Simulation summary

When a two-dimensional (2D) nanosheet of PtSe2TaTe2 is calculated with r2SCAN meta-GGA, the electronic density of states near the Fermi level (within about 0.2 eV) is 0.510 states/eV per atom.

When orthorhombic CClN (Pmmn, orthorhombic) is calculated with PET-OMat-S+D3(BJ) (machine-learned potential) (remark: without LO-TO splitting), the highest-frequency Γ mode without LO–TO splitting is 2238 cm-1. Measurements on CClN (Pmmn) find a highest zone-centre phonon of 2210 cm⁻¹ (polycrystal, 78 K, Raman).

We ran PET-OMAD-S+D3(BJ) (machine-learned potential) on rhombohedral Ga2S3 (gallium sesquisulfide) (R-3m, rhombohedral) and found that its mean atomic volume is 17.6 Å^3/atom. Experimentally, Ga2S3 (Cc) has a volume of 21.34 Å³/atom (294 K, diffraction).

We ran HSE06 hybrid DFT on monoclinic CrH6Li3 (C2/m, monoclinic) and found that its highest spin moment of any atom is 2.970 μB.

We ran DFT (PBEsol) on Ca2Au3P (R-3m) and found that its density is 9.853 g/cm³, its average nearest-neighbour interatomic distance is 2.897 angstrom, its unit-cell edge length a is 5.531 angstrom, its c lattice constant is 13.40 angstrom and its Au-site bond length averaged over the 12 nearest neighbours is 2.993 angstrom.

We ran DFT (PBEsol) on tetragonal CoFe2Ni4Pd (P4/mmm, tetragonal) and found that its mean atomic volume is 11.2 Å^3/atom.

When rhombohedral O6SbSc2Ti (R3, rhombohedral) is calculated with r2SCAN meta-GGA, the harmonic average of the effective mass of holes over crystal directions is 4.682 m_e and the highest spin moment of any atom is 0.318 μB.

We ran rev-vdW-DF2 on trigonal Ge3SeTe2 (P3m1, trigonal) and found that its heat of formation is -0.15 eV per atom.